Computed values

Task: estimate the PBEsol result for ordered MnAs₀.₅P₀.₅ (space group Pmc2₁, orthorhombic) (3 + 3 superlattice).
Answer: magnetic moment per atom 0.66 Bohr magnetons per atom

Task: estimate the PBE result for MgZnCd2Se4 (space group Pc) (2 + 2 superlattice).
Answer: average volume per atom 27.5 Å^3/atom

In experiments on Nb3Al (Pm-3n), the formation enthalpy is -77 kJ/mol (powder, 298 K, Knudsen effusion vapour pressure).
Q: What does PBEsol give for A15 Nb3Al (space group Pm-3n)?
A: The formation energy is -0.18 eV/atom.

Measurements on Ga0.5In0.5P (alloy, F-43m) find a band gap of 1.9 eV (295 K).
Q: What does PBE give for CuAu-type Ga₀.₅In₀.₅P?
A: The theoretical bandgap is 0.76 eV.

Task: estimate the PBE result for GaAlN2 (space group Pmc21).
Answer: electron band mass 0.25 mₑ

Q: What does PBE give for ordered AlSb₀.₅As₀.₅ (space group Pmn2₁, orthorhombic) (2 + 2 superlattice)?
A: The theoretical bandgap is 0.93 eV.

Q: What does PET-OMat-S (machine-learned potential) give for WGeSi (space group Cmmm, orthorhombic)?
A: The average volume per atom is 14.5 Å^3/atom.

Task: estimate the EAM (force field) result for Ta₂WCo (space group Fm3̄m, cubic).
Answer: average volume per atom 16.0 Å^3/atom

Task: estimate the PBEsol result for Ta₂NbN₃ (space group P6̄, hexagonal).
Answer: theoretical bandgap 0.00 eV

Task: estimate the MACE-MPA-0 (machine-learned potential) result for ordered Zr₀.₅Ti₀.₅N (space group P4/nmm, tetragonal) (2 + 2 superlattice).
Answer: average volume per atom 11.1 Å^3/atom

Q: What does rev-vdW-DF2 give for a sheet of PbCl2 (two layers, parallel, Cl over Cl)?
A: The E_vac − E_CBM is 4.54 eV.

Measurements on SiSe2 (phase not stated) find a band gap of 2.4 eV.
Task: estimate the HSE06@PBE result for orthorhombic SiSe₂.
Answer: theoretical bandgap 2.60 eV

Q: What does HSE06@PBE give for a 2D sheet of ordered In₀.₅Ga₀.₅S (two layers, turned 180°, S over In)?
A: The theoretical minimum direct band gap is 2.242 eV.

Q: What does BLYP+D3(BJ) give for InAlAsSb (space group Pmm2)?
A: The average volume per atom is 28.7 Å^3/atom.

Q: What does MACE-MPA-0 (machine-learned potential) give for MgHg₂Se₃ (space group C2, monoclinic) (remark: doubtful: it relaxed to a cell whose proportions differ from the given one's by over 8%)?
A: The average volume per atom is 28.5 Å^3/atom.

Q: What does r2SCAN give for a sheet of MoSeTe (two layers, parallel, Te over Se) (remark: doubtful)?
A: The E_vac − E_CBM is 4.86 eV.

Task: estimate the LDA result for a 2D sheet of WSe₂ (two layers, parallel, Se over Se).
Answer: interlayer binding energy of the bilayer 0.080 J/m²

Q: What does r2SCAN give for Rh (space group Fm-3m)?
A: The density of electronic states g(E) within roughly 0.4 eV on either side of the Fermi level is 1.279 states/eV per atom.

Task: estimate the MACE-MPA-0+D3(BJ) (machine-learned potential) result for In2Ga2Sb3As (space group Pm) (2 + 2 superlattice).
Answer: isotropic shear modulus μ (Hill approximation) 21.28 GPa and Young's modulus (Voigt–Reuss–Hill average) 55.90 GPa

Q: What does LDA give for MoGeSi (space group Cmcm)?
A: The average volume per atom is 13.9 Å^3/atom.

Task: estimate the r2SCAN result for a sheet of MoS2.
Answer: theoretical minimum direct band gap 1.901 eV

Experiment gives Pt (Fm-3m) a plasma energy of 6.6 eV (300 K, infrared Drude fit).
Q: What does PBE give for Pt?
A: The density of electronic states g(E) within roughly 0.4 eV on either side of the Fermi level is 1.554 states/eV per atom, the ħω_p (directional average) is 8.479 eV and the product of resistivity and electron mean free path, averaged over directions is 3.597 10⁻¹⁶ Ω m².

Q: What does PBE give for WMoSe₂S₂ (space group P6̄m2, hexagonal) (4 + 4 superlattice)?
A: The directionally averaged hole effective mass (harmonic mean) is 0.825 mₑ.

Q: What does r2SCAN give for Hf₂Co₄SiGe (space group P4/mmm, tetragonal) (1 + 1 superlattice)?
A: The theoretical bandgap is 0.00 eV.

Task: estimate the PBEsol result for InGaPAs (space group P-4m2) (2 + 2 superlattice).
Answer: electron band mass 0.03 mₑ

Task: estimate the PBEsol+D3(BJ) result for a 2D sheet of GaSe (two layers, parallel, Se over Se).
Answer: ionization potential 5.60 eV

Task: estimate the HSEsol result for a 2D sheet of SnZnTe₂ (two layers, turned 180°, Te over a hollow) (remark: doubtful).
Answer: E_vac − E_CBM 5.41 eV

Task: estimate the PBE result for HfGeSi₂O₈ (space group Imm2, orthorhombic) (1 + 1 superlattice).
Answer: directionally averaged hole effective mass (harmonic mean) 1.540 mₑ

Q: What does r2SCAN give for CuRuRhNiAl₄ (space group Pm, monoclinic) (2 + 2 superlattice)?
A: The density of electronic states g(E) within roughly 0.4 eV on either side of the Fermi level is 0.327 states/eV per atom.

Task: estimate the PBE+rVV10L result for Al2AsPS4Se4 (space group P2) (1 + 1 superlattice).
Answer: electron band mass 0.66 mₑ

Q: What does vdW-DF2 give for a 2D sheet of InGaSSe (two layers, parallel, S over Se) (remark: doubtful)?
A: The ionization potential is 5.65 eV.

Task: estimate the RPBE result for FePtNi2 (space group P2/m) (remark: doubtful: it includes the strain energy of another functional's geometry).
Answer: formation energy -0.12 eV/atom